Calculated properties

Q: What does CHGNet 0.3.0 (machine-learned potential) give for Ba₂ScNbO₆ in Pmm2 ((010) in-plane biaxial strain of +2.4%)?
A: The volume per atom is 15.0 Å3/atom.

Q: What does PW91 give for RbInTi2O6 in I-42m (at 4 GPa)?
A: The volume per atom is 11.7 Å3/atom.

Task: estimate the PBEsol result for Re₃Mn₃In₂C₂ in P-4m2 ((001) in-plane biaxial strain of -3%) (remark: not the ground state).
Answer: volume per atom 12.4 Å3/atom

Q: What does rigid-ion Morse (force field) give for Ba₂SnTiO₆ in P4/mmm ((001) in-plane biaxial strain of +0.8%)?
A: The volume per atom is 13.5 Å3/atom.

Q: What does PBEsol give for Ge3Si in Pmn21 (+1.5% uniaxial strain along [001])?
A: The volume per atom is 22.4 Å3/atom.

Task: estimate the rev-vdW-DF2 result for HfSn3Se8 in P-3m1.
Answer: volume per atom 26.7 Å3/atom

Task: estimate the PET-OMat-S (machine-learned potential) result for MgZnO2 in P3m1 (+2% biaxial strain in the (0001) plane).
Answer: volume per atom 12.5 Å3/atom

Q: What does PBE give for Ga₄AlP₅ in Imm2 ((010) in-plane biaxial strain of -0.5%)?
A: The volume per atom is 20.7 Å3/atom.

Q: What does PBE give for YSc₂N₃ in C2/m?
A: The volume per atom is 12.6 Å3/atom.

Experiment gives Cr3Si (Pm-3n) a volume of 11.81 Å³/atom (diffraction).
Task: estimate the r²SCAN result for A15 Cr₃Si.
Answer: volume per atom 11.2 Å3/atom

Q: What does SevenNet-l3i5 (machine-learned potential) give for AgCuMn₂As₂ in P-4m2?
A: The volume per atom is 16.1 Å3/atom.

Q: What does SevenNet-l3i5+D3(BJ) (machine-learned potential) give for Sn2Ge5Si in C2?
A: The volume per atom is 24.9 Å3/atom.

Task: estimate the PBEsol result for Cd₂HgTe₃ in P3m1.
Answer: volume per atom 34.4 Å3/atom

Task: estimate the PBE result for CSi₃ in R-3m.
Answer: volume per atom 14.9 Å3/atom

Q: What does PBEsol give for AuAlSn₂ in P-3m1?
A: The volume per atom is 22.7 Å3/atom.

Q: What does GFN1-xTB (tight binding) give for SnGe3 in P-3m1 (+1.6% biaxial strain in the (0001) plane)?
A: The volume per atom is 26.8 Å3/atom.

When RuAl (Pm-3m) at ambient pressure is measured, the volume is 13.39 Å³/atom (diffraction).
Task: estimate the PBEsol result for B2 RuAl in Pm-3m (at 6 GPa).
Answer: volume per atom 12.8 Å3/atom

Task: estimate the PBE+D3 result for GeSiO₄ in P2₁.
Answer: volume per atom 14.1 Å3/atom

Q: What does PET-MAD-S 1.6 (machine-learned potential) give for D019 Ti3In in P63/mmc?
A: The volume per atom is 18.0 Å3/atom.

Q: What does PBEsol give for YSc₂Al₂N₅ in R3m (R3m-ordered, unlike-pair fraction 20%)?
A: The volume per atom is 10.6 Å3/atom.

Experimentally, unstrained La2Ti2O7 (P21) has a volume of 12.65 Å³/atom (diffraction).
Q: What does PBE give for orthorhombic La₂Ti₂O₇ in Cmc2₁ ((001) in-plane biaxial strain of -1.5%)?
A: The volume per atom is 12.9 Å3/atom.

Q: What does PBEsol give for NbTi₂W₃N₆ in P3m1?
A: The volume per atom is 9.9 Å3/atom.

Experimentally, unstrained Hg3Bi2S2Cl8 (C2/m) has a volume of 26.40 Å³/atom (293 K, diffraction).
Q: What does MACE-MPA-0+D3(BJ) (machine-learned potential) give for Hg₃Bi₂S₂Cl₈ in C2/m ((001) in-plane biaxial strain of -3%)?
A: The volume per atom is 26.0 Å3/atom.

Q: What does PBE give for TiMo in R-3m?
A: The volume per atom is 16.3 Å3/atom.

As measured, HfN (Fm-3m) has a volume of 11.53 Å³/atom (diffraction).
Task: estimate the r²SCAN result for rock-salt HfN.
Answer: volume per atom 11.5 Å3/atom

Task: estimate the rev-vdW-DF2 result for PbSiC2 in Pmm2.
Answer: volume per atom 15.8 Å3/atom

Experiment gives unstrained PtSn4 (Ccce) a volume of 23.39 Å³/atom (diffraction).
Q: What does revPBE give for PtSn₄ in Ccce ((001) in-plane biaxial strain of +1%)?
A: The volume per atom is 25.9 Å3/atom.

Experimentally, unstrained Al2O3 (R-3c) has a volume of 8.53 Å³/atom (diffraction).
Q: What does PBE give for Al₂O₃ in R3m ((0001) in-plane biaxial strain of -3%)?
A: The volume per atom is 8.9 Å3/atom.

Task: estimate the PBE+D3(BJ) result for MgGeN₂ in P3m1 ((0001) in-plane biaxial strain of -1%).
Answer: volume per atom 11.9 Å3/atom

Task: estimate the PET-OMat-S (machine-learned potential) result for PtNi₃Si₄ in Pm ((001) in-plane biaxial strain of -1%).
Answer: volume per atom 12.8 Å3/atom

Task: estimate the GFN1-xTB (tight binding) result for NbWS4 in Cm (+2.4% biaxial strain in the (100) plane).
Answer: volume per atom 17.0 Å3/atom

Task: estimate the PBE result for SnGeSi2O8 in Cmm2 (-1% uniaxial strain along [100]).
Answer: volume per atom 9.5 Å3/atom